DFT results

Crystal  Space group  System  Functional  Remark  Highest zone-center phonon [cm⁻¹]  expt.
LaPtSn  P-6m2  (11-20) in-plane biaxial strain of -2.4%  PET-MAD-S 1.6 (machine-learned potential)  without LO-TO splitting  177  -
Al3SbSe2  Immm  external pressure of 0.5 GPa  DFT (PBEsol)  without LO-TO splitting  289  -
Sr2AlTaO6 (strontium aluminum tantalate)  I4/m  -  DFT (PBEsol)  without LO-TO splitting  856  -
Mn4ScTi  F-43m  -  PET-OMat-S (machine-learned potential)  without LO-TO splitting  346  -
beta-lead dioxide  P42/mnm  uniaxial [100] strain of -1.5%  SOGGA  doubtful: the cells may differ in a second way, such as a distortion that only some of them made, so their differences needn't come from the stated change; without LO-TO splitting  618  unstrained PbO2 (P42/mnm): highest zone-centre phonon 653 cm⁻¹ (Raman)
ordered PbSe0.75Te0.25  Imm2  -  MACE-MPA-0 (machine-learned potential)  doubtful: it relaxed to a cell whose proportions differ from the given one's by over 8%; without LO-TO splitting  134  -
RbCdCl3 (rubidium cadmium chloride)  P63/mmc  (10-10) in-plane biaxial strain of -0.75%  PET-OMat-S (machine-learned potential)  without LO-TO splitting  243  -
CdH6Sr2  Fm-3m  -  DFT-LDA  without LO-TO splitting  1266  -
TiP-type molybdenum monocarbide  -  external pressure of 12 GPa  r2SCAN meta-GGA  without LO-TO splitting  734  -
B2Ru2Tb  I4/mmm  uniaxial [110] strain of -1%  r2SCAN meta-GGA  without LO-TO splitting  583  -
CdHg2BeTe4  I-4  -  DFT (PBEsol)  without LO-TO splitting  430  -
Cu2ZnSiS2Te2  C2  +1.5% biaxial strain in the (001) plane  PET-MAD-S 1.6 (machine-learned potential)  without LO-TO splitting  428  -
MoCu3  Pmmm  -  PET-OMat-S (machine-learned potential)  without LO-TO splitting  243  -
ordered Mg0.25Cd0.75Te  P-4m2  -  PET-OMAD-S+D3(BJ) (machine-learned potential)  without LO-TO splitting  273  -
ordered Cd0.2Zn0.8O  R3m  -  DFT (PBEsol)  without LO-TO splitting  568  -
AlInMgSc  Pmmm  -  PET-OMat-S (machine-learned potential)  without LO-TO splitting  281  -
ZnAl2Se4 (zinc aluminum selenide)  P-42m  uniaxial [110] strain of +1.5%  PBEsol+U  without LO-TO splitting  398  -
beta-mercury sulfide  F-43m  (001) in-plane biaxial strain of +2%  Stillinger-Weber (force field)  without LO-TO splitting  345  HgS (F-43m): highest zone-centre phonon 177 cm⁻¹ (film, optical spectra)
LiMoNaO4  I-4  -  DFT (PBEsol)  without LO-TO splitting  898  -
GaP  P-6m2  -  DFT (PBEsol)  without LO-TO splitting  228  GaP (zinc blende, F-43m): highest zone-centre phonon 367.3 cm⁻¹ (300 K, Raman scattering)
FeNbV  Imma  (010) in-plane biaxial strain of -1.2%  HSE06 hybrid DFT  without LO-TO splitting  431  -
CaHgO2  P63/mmc  -  PET-OMAD-S (machine-learned potential)  without LO-TO splitting  743  -
AuPd4Sn  C2/m  -  r2SCAN meta-GGA  without LO-TO splitting  195  -
SrPtPb3  I4mm  at 5 GPa  HSE06 hybrid DFT  without LO-TO splitting  169  -